Q: What does SevenNet-l3i5 (machine-learned potential) give for Pd3Ti3GeSi2 [P-62m, no. 189] (at 12 GPa)?
A: The volume is 14.4 Å³/atom.

When unstrained BaHfSi3O9 (P-6c2) is measured, the volume is 14.20 Å³/atom (diffraction).
Q: What does PET-MAD-S 1.6 (machine-learned potential) give for BaHfSi3O9 [P-6c2] (-0.8% biaxial strain in the (0001) plane)?
A: The volume is 14.1 Å³/atom.

As measured, NiSi2 (Fm-3m) has a volume of 13.17 Å³/atom (diffraction).
Task: estimate the LDA result for NiSi2 [Fm-3m].
Answer: volume 12.7 Å³/atom

As measured, LiFePO4 (Pnma) has a volume of 10.39 Å³/atom (293 K, diffraction).
Task: estimate the PBEsol result for LFP [I-4, no. 82].
Answer: volume 11.9 Å³/atom

Task: estimate the EAM (force field) result for Mo2WTa2 [Fmmm, no. 69] ((001) plane strained biaxially by +1.5%).
Answer: volume 16.8 Å³/atom

Q: What does PBE give for SnGe2SiO8 [P3, no. 143]?
A: The volume is 18.9 Å³/atom.

Task: estimate the vdW-DF-cx result for ZrTiGe2 [P-6m2] (started as P-6m2).
Answer: volume 18.8 Å³/atom

Q: What does PBE give for Zn2SnMgO4 [C2/m, no. 12] (at 4 GPa)?
A: The volume is 11.7 Å³/atom.

Q: What does PBE+D3 give for GaIn3P4 [P-4m2, no. 115] ((001) plane strained biaxially by +0.8%)?
A: The volume is 24.7 Å³/atom.

Experiment gives Ga2PdLi (Fm-3m) a volume of 13.87 Å³/atom (diffraction).
Q: What does MACE-MPA-0 (machine-learned potential) give for Ga2PdLi [Fm-3m, no. 225]?
A: The volume is 14.8 Å³/atom.

Q: What does PBE give for Co9TbMg2 [P63/mmc, no. 194]?
A: The volume is 13.5 Å³/atom.

Task: estimate the r2SCAN result for L10 PtNi [P4/mmm, no. 123].
Answer: volume 13.1 Å³/atom

Q: What does PBEsol give for MoW3O12 [I4mm, no. 107] ((001) plane strained biaxially by -2.4%)?
A: The volume is 13.6 Å³/atom.

Experimentally, Al2PtLi (Fm-3m) has a volume of 13.44 Å³/atom (diffraction).
Q: What does LDA give for Al2PtLi [Fm-3m, no. 225]?
A: The volume is 13.5 Å³/atom.

Task: estimate the SevenNet-0 (machine-learned potential) result for Ni2Co2RuSi10 [I4mm, no. 107] ((001) plane strained biaxially by -0.75%).
Answer: volume 13.5 Å³/atom

Task: estimate the PBE result for InGa3O6 [Cm] (+0.75% uniaxial strain along [010]).
Answer: volume 12.0 Å³/atom

When IrSi (Pnma) is measured, the volume is 13.99 Å³/atom (diffraction).
Q: What does r2SCAN give for IrSi [P213]?
A: The volume is 13.3 Å³/atom.

Q: What does LDA give for LaYO3 [P3m1]?
A: The volume is 14.3 Å³/atom.

Q: What does LDA give for ZrCdCSe [P3m1, no. 156] (-2% axial strain in the [0001] direction)?
A: The volume is 21.0 Å³/atom.

Q: What does LDA give for Ga2AlInO6 [Cm, no. 8]?
A: The volume is 10.9 Å³/atom.

Q: What does vdW-DF-cx give for AlGa2As3 [I-4m2, no. 119]?
A: The volume is 23.6 Å³/atom.

Task: estimate the PBEsol result for Cr2CuAgO4 [C2/m, no. 12].
Answer: volume 11.2 Å³/atom

Q: What does PBE+D3(BJ) give for B2NP [P-6m2, no. 187]?
A: The volume is 12.1 Å³/atom.

Q: What does PBE give for Hf3PbC2Ge2 [Cmm2, no. 35]?
A: The volume is 22.3 Å³/atom.